Calculated properties

r2SCAN+rVV10 predicts that triclinic C16H28Cl2N4PdS2 (P-1) has a gap slope with pressure of -17.7 meV/GPa, a theoretical gap slope with log volume of 0.20 eV, a theoretical least direct gap slope with log volume of 0.05 eV and a hydrostatic bulk modulus of 11.1 GPa.
DFT-r2SCAN predicts that orthorhombic BiIn2RuO8 (Cmmm) has a gap slope with pressure of 0.7 meV/GPa, a theoretical gap slope with log volume of -0.12 eV, a theoretical least direct gap slope with log volume of -0.14 eV, a log moment slope with log volume of 1.07 and a hydrostatic bulk modulus of 168 GPa.
r2SCAN+rVV10 gives α-SnTe a gap slope with pressure of -127 meV/GPa, a theoretical gap slope with log volume of 4.57 eV, a theoretical least direct gap slope with log volume of 4.33 eV and a hydrostatic bulk modulus of 36.0 GPa. Experiment gives SnTe (Fm-3m) a bulk modulus of 37.8 GPa (isotropic average of measured elastic constants).
DFT-r2SCAN gives orthorhombic LiY(CN2)2 (Pbcn) a gap slope with pressure of -184 meV/GPa, a theoretical gap slope with log volume of 5.61 eV, a theoretical least direct gap slope with log volume of 4.21 eV and a hydrostatic bulk modulus of 30.5 GPa.
r2SCAN+rVV10 predicts that monoclinic Ba2GaGeN (P2_1/m) has a gap slope with pressure of -1.5 meV/GPa, a theoretical gap slope with log volume of 0.07 eV, a theoretical least direct gap slope with log volume of 0.85 eV and a hydrostatic bulk modulus of 45.2 GPa.
r2SCAN+U gives triclinic Mn5OF11 (P1) a gap slope with pressure of 68.6 meV/GPa, a theoretical gap slope with log volume of -1.95 eV, a theoretical least direct gap slope with log volume of -1.55 eV, a log moment slope with log volume of 0.03 and a hydrostatic bulk modulus of 28.5 GPa.
r2SCAN+U+rVV10 predicts that triclinic MnMo2F12 (P-1) has a gap slope with pressure of -26.1 meV/GPa, a theoretical gap slope with log volume of 0.53 eV, a theoretical least direct gap slope with log volume of 0.50 eV, a log moment slope with log volume of 0.02 and a hydrostatic bulk modulus of 20.3 GPa.
r2SCAN+rVV10 predicts that triclinic VN3S2Br2 (P-1) has a gap slope with pressure of -84.5 meV/GPa, a theoretical gap slope with log volume of 1.35 eV, a theoretical least direct gap slope with log volume of 1.31 eV and a hydrostatic bulk modulus of 16.0 GPa.
DFT-r2SCAN predicts that CaLa2BiO6 (R3) has a gap slope with pressure of 0.4 meV/GPa, a theoretical gap slope with log volume of -0.03 eV, a theoretical least direct gap slope with log volume of -0.37 eV, a log moment slope with log volume of 0.21 and a hydrostatic bulk modulus of 86.9 GPa.
r2SCAN+U gives monoclinic Cr2TiO5 (C2/c) a gap slope with pressure of -3.6 meV/GPa, a theoretical gap slope with log volume of 0.73 eV, a theoretical least direct gap slope with log volume of 0.38 eV, a log moment slope with log volume of 0.23 and a hydrostatic bulk modulus of 201 GPa.
r2SCAN+rVV10 predicts that K2[B(OH)3](C2O4) (Pnma) has a gap slope with pressure of -9.6 meV/GPa, a theoretical gap slope with log volume of 0.26 eV, a theoretical least direct gap slope with log volume of 0.23 eV and a hydrostatic bulk modulus of 27.0 GPa.
r2SCAN+rVV10 gives tetragonal Ba2Sr2BiSbO (I4mm) a gap slope with pressure of -53.9 meV/GPa, a theoretical gap slope with log volume of 2.18 eV, a theoretical least direct gap slope with log volume of 2.18 eV and a hydrostatic bulk modulus of 40.4 GPa.